First-principles data

crystal & space group & case & functional & remark & result & experiment \\
\hline
Cs$_2$U$_2$O$_7$ & C2/m, monoclinic & +2.25% biaxial strain in the (001) plane & PET-OMat-S (machine-learned potential) & - & strain energy 10.66 meV per atom; average in-plane stress (tensile positive) 3.525 GPa & - \\
In$_4$GaP$_5$ & I$\bar{4}$, tetragonal & - & DFT-LDA & - & mean atomic volume 23.8 Å³ per atom & - \\
Ga$_5$Al$_3$Te$_3$Se$_5$ & P3m1, trigonal & at 2 GPa & rev-vdW-DF2 & - & mean atomic volume 25.6 Å³ per atom & - \\
Mg6SnAl & P4/mmm & - & DFT (PBEsol) & - & elastic modulus C$_{33}$ 81.88 GPa; ν (Hill average) 0.287; speed of sound (longitudinal, polycrystalline) 5.215 km s⁻¹; polycrystalline transverse sound velocity 2.851 km s⁻¹; elastic Debye temperature θ$_D$ 341.3 K & - \\
Ag$_2$CuSn & P3m1, trigonal & - & r2SCAN meta-GGA & - & density of electronic states g(E) within roughly 0.2 eV on either side of the Fermi level 0.340 states/eV per atom & - \\
BaPb$_3$ & Pm$\bar{3}$m, cubic & - & SCAN & - & mean atomic volume 32.9 Å³ per atom & - \\
Co5Pb & Cmmm & no spin & DFT (PBEsol) & - & density of electronic states g(E) within roughly 0.4 eV on either side of the Fermi level 2.081 states/eV per atom; energy relative to the ferromagnetically initialized state 135.7 meV per Co atom & - \\
C$_4$H$_6$Se & C2/c, monoclinic & - & DFT-LDA & - & mean atomic volume 9.6 Å³ per atom & - \\
CoPt$_7$ & Fm$\bar{3}$m, cubic & - & DFT-LDA & - & maximum local spin moment 2.035 μB; magnetocrystalline anisotropy K per atom (K > 0 for an easy axis) 0.000 meV per atom; K$_u$ 0.000 MJ/m³; m$_L$ (most magnetic element) 0.007 μB; ν (Hill average) 0.356; speed of sound (longitudinal, polycrystalline) 4.525 km s⁻¹ & - \\
TiMoGe & Pnma, orthorhombic & - & PET-OMAD-S (machine-learned potential) & - & mean atomic volume 15.5 Å³ per atom & - \\
In$_3$AlSbP$_2$As & Ima2, orthorhombic & +2% biaxial strain in the (001) plane & DFT (PBEsol) & - & strain energy 5.118 meV per atom; average in-plane stress (tensile positive) 1.509 GPa & - \\
MgSiCl$_6$ & R$\bar{3}$, rhombohedral & - & HSE06 hybrid DFT & - & E$_f$ -1.28 eV per atom & - \\
Pd$_8$Si$_2$Bi & C2/m, monoclinic & - & HSE06 hybrid DFT & - & density of electronic states g(E) within roughly 0.4 eV on either side of the Fermi level 0.303 states/eV per atom & - \\
W$_2$CoPt$_2$Ni & P4mm, tetragonal & - & r2SCAN meta-GGA & - & volumetric mass density 17.39 g/cm^3; nearest-neighbor distance averaged over all atoms 2.616 Å; length of lattice vector a 2.708 Å; lattice parameter c 11.40 Å; average W-site bond length (12 nearest neighbors) 2.738 Å & - \\
C$_7$H$_3$IN$_4$ & P2$_1$, monoclinic & at 1.5 GPa & rVV10 & - & mean atomic volume 12.0 Å³ per atom & C7H3IN4 (P21) at ambient pressure: volume = 13.22 Å³/atom (100 K, diffraction) \\
NiSe$_2$ & Pbca, orthorhombic & on the lattice of PdSe2 & DFT (PBEsol) & - & density of electronic states g(E) within roughly 0.4 eV on either side of the Fermi level 0.743 states/eV per atom; G$_H$ 15.31 GPa; Young's modulus (Voigt–Reuss–Hill average) 41.29 GPa; ν (Hill average) 0.349; speed of sound (longitudinal, polycrystalline) 3.263 km s⁻¹; polycrystalline transverse sound velocity 1.573 km s⁻¹ & - \\
AgAlO$_2$ & I$\bar{4}$2d, tetragonal & - & r2SCAN meta-GGA & - & calculated direct band gap 1.391 eV & - \\
Y$_2$CuZn$_4$Ga$_3$ & P$\bar{4}$m2, tetragonal & -1% biaxial strain in the (100) plane & HSE06 hybrid DFT & - & calculated bandgap 0.00 eV & - \\
CsCl-type MgO & - & at 12 GPa & optB88-vdW & - & mean atomic volume 8.8 Å³ per atom & MgO (Fm-3m) at ambient pressure: volume = 9.31 Å³/atom (296 K, diffraction) \\
Cd$_3$HgTe$_4$ & Fmm2, orthorhombic & +0.75% uniaxial strain along [110] & DFT (PBEsol) & doubtful: it relaxed to a cell whose proportions differ from the given one's by over 8% & mean atomic volume 34.4 Å³ per atom & - \\
Cu$_2$CrGeSe$_4$ & I$\bar{4}$2m, tetragonal & +1.5% biaxial strain in the (001) plane & r2SCAN meta-GGA & - & density of electronic states g(E) within roughly 0.2 eV on either side of the Fermi level 0.282 states/eV per atom; spin polarization ratio near the Fermi energy 98.55 %; maximum local spin moment 3.741 μB & - \\
C$_{13}$H$_{11}$Br$_2$N$_2$Sb & Cm, monoclinic & +1% biaxial strain in the (001) plane & PET-MAD-S 1.6 (machine-learned potential) & - & strain energy 0.085 meV per atom; average in-plane stress (tensile positive) 0.102 GPa & - \\
SrAg$_2$IrF$_8$ & P2/m, monoclinic & on the lattice of BaAg2IrF8 & optPBE-vdW & - & total magnetic moment per atom 0.08 Bohr magnetons per atom & - \\
TaCo$_6$Ti$_5$ & Cmmm, orthorhombic & - & r2SCAN+rVV10 & - & total magnetic moment per atom 0.53 Bohr magnetons per atom & - \\